{"compound": "SnGeSiS₆", "space_group": "Cc, no. 9", "method": "DFT (PBE)", "V/N [Å3/atom]": 26}
{"compound": "CrTi₃ZrN₅", "space_group": "I4mm, no. 107", "method": "AM05", "magnetic moment [μB/atom]": 0.2}
{"compound": "MgZn5Se6", "space_group": "R3", "method": "DFT (PBE)", "me* [m₀]": 0.11}
{"compound": "orthorhombic magnesium silicon nitride", "system": "strained +3.6% in shear between [001] and [010]", "measured": "MgSiN2 (Pna21): smallest direct gap 6.35 eV (film, optical transmittance)", "method": "LAK", "calculated direct band gap [eV]": 5.545}
{"compound": "MgFe₄Ag₃O₈", "space_group": "C2/m, no. 12", "method": "PBE+U", "highest spin magnetic moment among all atomic sites [μ_B]": 4.260}
{"compound": "Si₃C", "space_group": "R3m, no. 160", "system": "-3% [0001] uniaxial strain", "method": "PBE+D3(BJ)", "calculated band gap [eV]": 0.0}
{"compound": "ordered LiTa₀.₅Nb₀.₅O₃", "space_group": "P4/m, no. 83", "method": "DFT (PBE)", "lattice constant a [angstrom]": 5.420, "lattice constant c [angstrom]": 3.940, "theoretical density [g/cc]": 5.506, "average nearest-neighbour interatomic distance [angstrom]": 2.065}
{"compound": "PtPd₃Si₄", "space_group": "P4mm, no. 99", "method": "DFT (PBE)", "formation energy from the elements [eV per atom]": -0.5}
{"compound": "ordered Mg₀.₂₅Cd₀.₂₅Zn₀.₅O", "space_group": "Amm2, no. 38", "method": "DFT (PBE)", "transverse sound velocity vt of the polycrystalline aggregate [km s⁻¹]": 2.438, "Debye temperature ΘD from the average sound velocity [K]": 339.5}
{"compound": "BaBi₂Ni₂O₇", "space_group": "R32, no. 155", "method": "PBE+U", "formation energy from the elements [eV per atom]": -1.5}
{"compound": "CsTlF₃", "space_group": "Fm3̄m, no. 225", "system": "(110) in-plane biaxial strain of +0.8%", "method": "DFT (PBEsol)", "V/N [Å3/atom]": 21}
{"compound": "westerveldite (iron arsenide)", "measured": "ordered moment 0.51 μB (MnP type, for Fe, double helix)", "method": "WC", "highest spin magnetic moment among all atomic sites [μ_B]": 1.273}
{"compound": "YPaO4", "space_group": "I41/amd", "system": "+4.5% biaxial strain in the (001) plane, other dimensions held", "method": "r2SCAN meta-GGA", "static dielectric constant ε0": 36}
{"compound": "LiBaBi", "space_group": "P6̄m2, no. 187", "method": "GW (G0W0@LDA)", "calculated direct band gap [eV]": 0.676}
{"compound": "double perovskite Cs₂KInF₆", "system": "strained +4.5% in shear between [110] and [001]", "method": "DFT (PBEsol)", "remark": "doubtful", "hole eff. mass (directional harmonic avg.) [m₀]": 2.354}
{"compound": "BaS2", "space_group": "C2/c", "system": "+4.5% shear strain between [100] and [010]", "measured": "BaS2 (C2/c): highest zone-centre phonon 474 cm⁻¹ (nanostructure, Raman)", "method": "DFT (PBE)", "remark": "without LO-TO splitting", "maximum zone-center phonon frequency (no LO-TO splitting) [cm-1]": 455}
{"compound": "cubic zirconium nitride", "measured": "bulk modulus 216 GPa (single crystal, from measured single-crystal elastic constants)", "method": "PW91", "compression modulus [GPa]": 253}
{"compound": "ZnGaAlSe₄", "space_group": "I4̄, no. 82", "method": "r2SCAN+D4", "remark": "doubtful: it includes the strain energy of another functional's geometry", "formation energy from the elements [eV per atom]": -0.9}
{"compound": "TaMo₃S₈", "space_group": "P6̄m2, no. 187", "system": "(0001) in-plane biaxial strain of -1.5%", "method": "PBE+D3(BJ)", "V/N [Å3/atom]": 17}
{"compound": "ordered In₀.₄Ga₀.₆P", "space_group": "R3m, no. 160", "method": "PET-OMAD-S (machine-learned potential)", "lowest ω_opt(Γ) (< 0 if imaginary) [cm-1]": 41.98}
{"compound": "BaNiHfO₄", "space_group": "I4mm, no. 107", "method": "DFT (PBEsol)", "calculated band gap [eV]": 0.0}
{"compound": "ScTaInC", "space_group": "P3m1, no. 156", "system": "17% unlike-species pairs, P3m1 ordering", "method": "PET-MAD-S 1.6 (machine-learned potential)", "compression modulus [GPa]": 108}
{"compound": "Mg2CdZn3O6", "space_group": "P3m1", "system": "+2.4% biaxial strain in the (11-20) plane", "method": "r2SCAN+D4", "calculated direct band gap [eV]": 1.664}
{"compound": "ordered Sn₀.₇₅Ge₀.₂₅O₂", "space_group": "Immm, no. 71", "method": "DFT (PBEsol)", "V/N [Å3/atom]": 12}
{"compound": "CoNiSi₄", "space_group": "I4₁/amd, no. 141", "system": "uniaxial [110] strain of +1.6%, laterally clamped", "method": "rSCAN", "DOS near EF (about ±0.4 eV) [states/eV per atom]": 0.187}
{"compound": "Nb₃MoS₈", "space_group": "Pmm2, no. 25", "system": "-1% [001] uniaxial strain", "method": "rev-vdW-DF2", "distance from Nb to its farthest first-shell neighbor [angstrom]": 2.473, "mean transverse normal strain [%]": 0.234}
{"compound": "Na₂Hf₂O₅", "space_group": "P4/mmm, no. 123", "method": "revTPSS", "remark": "doubtful: it includes the strain energy of another functional's geometry", "formation energy from the elements [eV per atom]": -2.8}
{"compound": "Zn₂AsI", "space_group": "P6̄m2, no. 187", "system": "pressure: 1 GPa", "method": "PET-MAD-S 1.6 (machine-learned potential)", "V/N [Å3/atom]": 22}
{"compound": "yttrium oxychloride", "system": "two-dimensional structure, constrained to the BiOCl lattice", "method": "HSE06@PBE", "ionization potential (IP) [eV]": 8.6}
{"compound": "Ni3Pd", "space_group": "Fm-3m", "measured": "Ni0.75Pd0.25 (alloy, Fm-3m): saturation moment per atom 0.59 μB", "method": "DFT (PBE)", "magnetic moment [μB/atom]": 0.6}
{"compound": "ordered SnGePI₀.₅Br₀.₅", "system": "two-dimensional structure, +1.5% equibiaxial in-plane strain", "method": "HSE06 hybrid DFT", "calculated band gap [eV]": 1.4}
{"compound": "PtPd₂", "space_group": "Cmcm, no. 63", "method": "SevenNet-l3i5 (machine-learned potential)", "configurational energy (I4/mmm ordering taken as zero) [meV atom⁻¹]": -4.428}